First-principles data

Q: What does PET-OMAD-S (machine-learned potential) give for Sc<sub>4</sub>TiVNi<sub>6</sub> (C2/m) (external pressure of 15 GPa)?
A: The volume is 13.0 Å³/atom.

Q: What does DFT-r2SCAN give for In2AlP2As (I-4m2) (at 2 GPa)?
A: The volume is 24.0 Å³/atom.

Task: estimate the DFT-HSE06 result for ScHfO (P4/nmm).
Answer: volume 15.0 Å³/atom

Q: What does PET-OMat-S (machine-learned potential) give for MgPdTe (F-43m)?
A: The volume is 22.0 Å³/atom.

Task: estimate the DFT-PBEsol result for ZrW (Fd-3m).
Answer: volume 17.9 Å³/atom

Q: What does HSE06+D3 give for TaO<sub>2</sub>H (R3m)?
A: The volume is 9.9 Å³/atom.

Q: What does HSE06+D3 give for CaMgBiI (R-3m)?
A: The volume is 34.7 Å³/atom.

Q: What does PET-MAD-S 1.6 (machine-learned potential) give for CsAgSe (P63/mmc)?
A: The volume is 32.6 Å³/atom.

Q: What does optB86b-vdW give for HfTiC (Pmn2<sub>1</sub>)?
A: The volume is 14.7 Å³/atom.

Task: estimate the r²SCAN+D3(BJ)-ATM result for Hf2SnGeO8 (I-4m2).
Answer: volume 12.3 Å³/atom

Task: estimate the DFT-r2SCAN result for Cs<sub>2</sub>KRbAu<sub>2</sub>P<sub>2</sub> (Pm) (external pressure of 2 GPa).
Answer: volume 30.1 Å³/atom

Task: estimate the DFT-r2SCAN result for Mg6S2Te3Se (Cm).
Answer: volume 28.5 Å³/atom

Task: estimate the DFT-HSE06 result for InVO<sub>2</sub> (R-3m).
Answer: volume 12.9 Å³/atom

Task: estimate the r²SCAN+SOC result for ZrGa2Al3 (P-4m2).
Answer: volume 18.0 Å³/atom

Q: What does DFT-PBEsol give for Ir<sub>2</sub>Cu<sub>3</sub> (C2/m)?
A: The volume is 12.7 Å³/atom.

Task: estimate the SCAN result for hexagonal Be<sub>3</sub>N<sub>2</sub>.
Answer: volume 6.8 Å³/atom
When Be3N2 (Ia-3) is measured, the volume is 6.75 Å³/atom (diffraction).